{"formula": "layered hexagonal (held flat) GaN with O on 6.25% of the anion sites and compensating vacancies on 2.08% of the cation sites", "case": "stress-free, Ga47N45O3 cell", "xc": "DFT (LDA)", "remark": "not checked against measurements", "lattice parameter a [Å]": 3.282, "c-axis lattice constant [Å]": 4.643}
{"formula": "Ga2O3", "sg": "C2/m, monoclinic", "case": "β-Ga2O3 type, monoclinic angle 104°, a > c > b", "xc": "DFT-PBEsol", "lattice parameter a [Å]": 12.291, "lattice parameter b [Å]": 3.052, "c lattice constant [Å]": 5.816, "crystallographic angle β [deg]": 103.7}
{"formula": "Sc,Mo-codoped polar orthorhombic ZrO2 (Pca2₁) with 6.25% Sc and 3.12% Mo on the cation sites", "case": "cell and ions relaxed to zero stress, single Zr29Sc2MoO64 SQS cell", "xc": "DFT (LDA)", "remark": "not checked against measurements", "lattice parameter a [Å]": 5.206, "lattice constant b [Å]": 5.003, "c-axis lattice constant [Å]": 5.023}
{"formula": "polar orthorhombic HfO2 (space group 29) with cation-site Al at 6.25% and compensating O vacancies on 1.56% of the O sublattice", "case": "(001)-oriented film at -2% biaxial strain, single Hf30Al2O63 special quasirandom structure", "xc": "r2SCAN+rVV10", "remark": "not checked against measurements", "lattice parameter a [Å]": 5.118, "lattice constant b [Å]": 4.898, "c-axis lattice constant [Å]": 5.094}
{"formula": "La-substituted GaN in the layered hexagonal phase, kept flat, with La at 16.7% cation-site occupancy", "case": "cell and ions relaxed to zero stress, single Ga40La8N48 SQS cell", "xc": "DFT-PBEsol", "remark": "not checked against measurements", "lattice parameter a [Å]": 3.449, "c-axis lattice constant [Å]": 4.971}
{"formula": "Ba", "sg": "Cmcm, orthorhombic", "case": "setting with a shortest and b longest", "xc": "DFT-PBEsol", "remark": "the structure isn't fully relaxed; the lattice has imaginary phonons at 295 K in one or more functionals", "lattice parameter a [Å]": 4.343, "lattice parameter b [Å]": 7.522, "c lattice constant [Å]": 7.098}
{"formula": "perovskite-structured SrTiO3", "case": "(110) film clamped to the lattice of SrVO3, space group Imm2, pseudocubic axes a ≤ b", "xc": "r2SCAN+rVV10", "remark": "not checked against measurements", "lattice parameter a [Å]": 3.885, "lattice parameter b [Å]": 3.885, "c lattice parameter [Å]": 3.818, "V_cell/Z [Å3]": 57.60, "mean angle subtended at a shared anion by adjacent octahedral cations [deg]": 170.3, "max(abs(α − 90°), abs(β − 90°), abs(γ − 90°)) [deg]": 2.0}
{"formula": "Mg-V co-doped wurtzite AlN with 33.3% Mg and 16.7% V on the cation sites", "case": "cell and ions relaxed to zero stress, single Al24Mg16V8N48 SQS cell", "xc": "DFT (LDA)", "remark": "not checked against measurements", "lattice parameter a [Å]": 3.197, "c-axis lattice constant [Å]": 4.949}
{"formula": "1T-CoTe2", "xc": "RPBE", "remark": "without dispersion, so weakly bound layers or chains may lie too far apart", "lattice parameter a [Å]": 3.812, "c lattice constant [Å]": 5.849, "experiment": "a = 3.784, c = 5.403 Å (CdI2 type)"}
{"formula": "polar orthorhombic (Pca2_1) Hf0.5Zr0.5O2, Al on 3.12% of cation sites, Sc on 3.12% of cation sites, compensating O vacancies on 1.56% of O sites", "case": "cell and ions relaxed to zero stress, single Hf15Zr15AlScO63 SQS cell", "xc": "DFT-PBEsol", "remark": "not checked against measurements", "lattice parameter a [Å]": 5.237, "lattice constant b [Å]": 5.032, "c-axis lattice constant [Å]": 5.063}
{"formula": "polar orthorhombic Hf0.5Zr0.5O2 (space group 29) with cation-site Dy at 12.5% and compensating O vacancies on 3.12% of the O sublattice", "case": "cell and ions relaxed to zero stress, single Hf14Zr14Dy4O62 SQS cell", "xc": "r2SCAN+rVV10", "remark": "not checked against measurements", "lattice parameter a [Å]": 5.259, "lattice constant b [Å]": 5.081, "c-axis lattice constant [Å]": 5.129}
{"formula": "La,Ta-codoped polar orthorhombic HfO2 (Pca2₁) with 6.25% La and 6.25% Ta on the cation sites", "case": "(001)-oriented film at 0% biaxial strain, single Hf28La2Ta2O64 special quasirandom structure", "xc": "DFT-PBEsol", "remark": "not checked against measurements", "lattice parameter a [Å]": 5.251, "lattice constant b [Å]": 5.057, "c-axis lattice constant [Å]": 5.078}
{"formula": "Mg-Hf co-doped wurtzite AlN with 16.7% Mg and 16.7% Hf on the cation sites", "case": "(0001)-oriented film at 0% biaxial strain, single Al32Mg8Hf8N48 special quasirandom structure", "xc": "DFT (LDA)", "remark": "not checked against measurements", "lattice parameter a [Å]": 3.219, "c-axis lattice constant [Å]": 4.984}
{"formula": "planar-constrained hexagonal h-GaN with 8.33% of the cations replaced by Sr and 8.33% by Zr", "case": "cell and ions relaxed to zero stress, single Ga40Sr4Zr4N48 SQS cell", "xc": "r2SCAN+rVV10", "remark": "not checked against measurements", "lattice parameter a [Å]": 3.418, "c-axis lattice constant [Å]": 4.755}
{"formula": "a random fcc Cu0.5Pd0.5 alloy", "xc": "DFT-r2SCAN", "lattice parameter a [Å]": 3.763, "average bond length between copper atoms [Å]": 2.628, "average Cu-Pd bond length, d_avg [Å]": 2.652, "average bond length between palladium atoms [Å]": 2.717}
{"formula": "bulk cubic perovskite SrRuO3", "case": "stress-free", "xc": "r2SCAN+rVV10", "remark": "not checked against measurements", "lattice constant a [Å]": 3.919}
{"formula": "Be-Ge co-doped wurtzite AlN with 4.17% Be and 4.17% Ge on the cation sites", "case": "cell and ions relaxed to zero stress, single Al44Be2Ge2N48 SQS cell", "xc": "DFT (LDA)", "remark": "not checked against measurements", "lattice parameter a [Å]": 3.079, "c-axis lattice constant [Å]": 4.933}
{"formula": "Ga-Y co-doped wurtzite AlN with 8.33% Ga and 8.33% Y on the cation sites", "case": "cell and ions relaxed to zero stress, single Al40Ga4Y4N48 SQS cell", "xc": "DFT-r2SCAN", "remark": "not checked against measurements", "lattice parameter a [Å]": 3.172, "c-axis lattice constant [Å]": 5.060}
{"formula": "rutile TiO2 with 1 Sc_Ti and 1 H_i per 8-f.u. cell", "case": "stress-free P1 cell, most stable atomic arrangement found, axes from the ideal rutile unit cell (a ≤ b)", "xc": "DFT-PBEsol", "remark": "not checked against measurements", "lattice parameter a [Å]": 4.571, "lattice parameter b [Å]": 4.697, "c lattice parameter [Å]": 2.982, "V_cell/Z [Å3]": 32.00, "max(abs(α − 90°), abs(β − 90°), abs(γ − 90°)) [deg]": 1.6}
{"formula": "(La, N) co-substituted perovskite SrTiO3 (1 La on Sr sites and 1 N on O sites per 4 formula units)", "case": "lowest-energy config. found, stress = 0, SG P1, pseudocubic a ≤ b ≤ c", "xc": "DFT-PBEsol", "remark": "not checked against measurements", "lattice parameter a [Å]": 3.869, "lattice parameter b [Å]": 3.876, "c lattice parameter [Å]": 3.950, "V_cell/Z [Å3]": 59.24, "mean angle subtended at a shared anion by adjacent octahedral cations [deg]": 166.3, "max(abs(α − 90°), abs(β − 90°), abs(γ − 90°)) [deg]": 0.2}
{"formula": "polar orthorhombic (Pca21) HfO2 with Nb on 3.12% of the cation sites and N on 1.56% of the anion sites", "case": "stress-free, one quasi-random Hf31NbO63N cell", "xc": "DFT-HSE06", "remark": "not checked against measurements", "lattice parameter a [Å]": 5.246, "lattice constant b [Å]": 5.029, "c-axis lattice constant [Å]": 5.060}
{"formula": "HfCo2Si2", "sg": "I4/mmm, tetragonal", "xc": "DFT-r2SCAN", "lattice parameter a [Å]": 3.699, "c lattice constant [Å]": 9.548}
{"formula": "NaPd3O4", "sg": "Pm-3n, cubic", "xc": "DFT-r2SCAN", "lattice parameter a [Å]": 5.666, "experiment": "a = 5.648 Å (cubic NaPt3O4 type, powder, diffraction)"}
{"formula": "polar orthorhombic (Pca21) HfO2 with Al on 6.25% of the cation sites and Nb on 6.25% of the cation sites", "case": "(001) film at -2% biaxial strain, one quasi-random Hf28Al2Nb2O64 cell", "xc": "DFT-PBEsol", "remark": "not checked against measurements", "lattice parameter a [Å]": 5.126, "lattice constant b [Å]": 4.881, "c-axis lattice constant [Å]": 5.086}
{"formula": "wurtzite-type AlN with yttrium on 25% of the cation sites, segregated to every second (0001) plane", "case": "fully relaxed Al36Y12N48 supercell", "xc": "r2SCAN+rVV10", "remark": "not checked against measurements", "lattice parameter a [Å]": 3.279, "c-axis lattice constant [Å]": 5.190}
{"formula": "AlN (wurtzite), Ge content 18.8% of cation sites, compensating cation vacancies 6.25% of cation sites", "case": "cell and ions relaxed to zero stress, single Al36Ge9N48 SQS cell", "xc": "DFT-r2SCAN", "remark": "not checked against measurements", "lattice parameter a [Å]": 3.118, "c-axis lattice constant [Å]": 5.010}
{"formula": "planar-constrained hexagonal h-ZnO with 4.17% of the cations replaced by Li and 4.17% by In", "case": "cell and ions relaxed to zero stress, single Zn44Li2In2O48 SQS cell", "xc": "DFT (LDA)", "remark": "not checked against measurements", "lattice parameter a [Å]": 3.383, "c-axis lattice constant [Å]": 4.426}
{"formula": "La,Mo-codoped polar orthorhombic HfO2 (Pca2₁) with 12.5% La and 6.25% Mo on the cation sites", "case": "cell and ions relaxed to zero stress, single Hf26La4Mo2O64 SQS cell", "xc": "DFT-r2SCAN", "remark": "not checked against measurements", "lattice parameter a [Å]": 5.354, "lattice constant b [Å]": 5.118, "c-axis lattice constant [Å]": 5.139}
{"formula": "polar orthorhombic (Pca21) ZrO2 with Ge on 6.25% of the cation sites", "case": "(001) film at -1% biaxial strain, one quasi-random Zr30Ge2O64 cell", "xc": "DFT-r2SCAN", "remark": "not checked against measurements", "lattice parameter a [Å]": 5.265, "lattice constant b [Å]": 5.003, "c-axis lattice constant [Å]": 5.112}
{"formula": "beta-MgPd3", "sg": "Pm-3m, cubic", "xc": "RPBE", "lattice parameter a [Å]": 4.010}
{"formula": "ZB Al0.75Sc0.25N:Mg,O (4.17% of cations replaced by Mg, 4.17% of anions by O)", "case": "cell and ions relaxed to zero stress, single Al34Sc12Mg2N46O2 SQS cell", "xc": "DFT-PBEsol", "remark": "not checked against measurements", "lattice parameter a [Å]": 4.504}
{"formula": "wurtzite GaN with Zn on 8.33% of the cation sites and Ge on 8.33% of the cation sites", "case": "stress-free, one quasi-random Ga40Zn4Ge4N48 cell", "xc": "r2SCAN+rVV10", "remark": "not checked against measurements", "lattice parameter a [Å]": 3.179, "c-axis lattice constant [Å]": 5.181}